Simulation summary

AlPGeS in P3m1 / r2SCAN+D3(BJ) / bulk modulus 38 GPa
ZrLuSbO₆ in P312, at the lattice parameters of LaZrSbO₆ / GGA-PBEsol / bulk modulus 94 GPa
Ag₂Ge₄O₉ in Pca2₁ / GGA-PBEsol / bulk modulus 87 GPa
Pd₃SnTe₆ in R3m / MACE-MPA-0 (machine-learned potential) / bulk modulus 43 GPa
Ga₃Ge₂ in R-3m / GGA-PBEsol / bulk modulus 61 GPa
K₂CN₂ (dipotassium cyanamide) in C2/m / GGA-PBEsol / bulk modulus 34 GPa
Ba₂AsBr in R-3m / r2SCAN meta-GGA / bulk modulus 27 GPa
Ge₂SiC in R3m / GGA-PBEsol / bulk modulus 98 GPa
PbSi₄C₅ in Cm / GFN1-xTB (tight binding) / bulk modulus 183 GPa
CdInAsS in R3m / r2SCAN meta-GGA / bulk modulus 59 GPa
AuCo₇ in Fm-3m, at the lattice parameters of Co₇Cu / r2SCAN meta-GGA (remark: doubtful: two programs disagree under PBEsol) / bulk modulus 281 GPa
Pd₂Co₇ in P-31m / PET-OMat-S (machine-learned potential) / bulk modulus 162 GPa
Pt₃LuGe in P4mm / MACE-MPA-0 (machine-learned potential) / bulk modulus 73 GPa
NiPtTi₂Si₂ in R3m / GGA-PBEsol / bulk modulus 174 GPa
MgBaS₂ in Pmmn / MACE-MPA-0 (machine-learned potential) / bulk modulus 51 GPa
Sn₂Ir₂Mg in Pmmn / SevenNet-l3i5 (machine-learned potential) / bulk modulus 122 GPa
YFe2Al2 in I4/mmm / GGA-PBEsol / bulk modulus 111 GPa
ordered CdSe₀.₂Te₀.₈ in I-4m2 / HSE06 hybrid DFT / bulk modulus 41 GPa
Al₂PbS₄ in I422 / PET-MAD-S 1.6 (machine-learned potential) / bulk modulus 43 GPa
InCsSe₃ in Cc / PET-OMAD-S (machine-learned potential) / bulk modulus 11 GPa
ordered Hg₀.₂₅Cd₀.₇₅S₀.₅Se₀.₅ in R3m / PET-OMat-S (machine-learned potential) / bulk modulus 48 GPa
BiLi₂RbCl₆ in R-3 / SevenNet-l3i5 (machine-learned potential) / bulk modulus 14 GPa
Pt₂Cu₃Ti₅ in P3m1 / EAM (force field) / bulk modulus 123 GPa
Co4NiCu3 in R-3m / PET-OMat-S (machine-learned potential) / bulk modulus 179 GPa
Pd₅CrTe in P4/mmm / MACE-MPA-0 (machine-learned potential) / bulk modulus 113 GPa
NiCoPtSi₆ in Imm2 / MACE-MPA-0 (machine-learned potential) / bulk modulus 154 GPa
Sn₂ZrFe₂ in I4/mmm / PET-OMat-S (machine-learned potential) / bulk modulus 106 GPa
RbN₃ (rubidium azide) in R-3m / GGA-PBEsol / bulk modulus 16 GPa [observed: RbN3 (I4/mcm): bulk modulus 18.4 GPa (295 K, in-situ high-pressure X-ray diffraction)]
Ni₃Pt₃Ti₂ in Pmmm / PET-OMat-S (machine-learned potential) / bulk modulus 211 GPa
AlNb₈ in I4/mmm / PET-OMAD-S (machine-learned potential) / bulk modulus 146 GPa
Cu₆PtCo in P-6m2, at the lattice parameters of CoPtNi₆ / EAM (force field) / bulk modulus 195 GPa
MoTi4N5 in I4/mmm / GGA-PBEsol / bulk modulus 314 GPa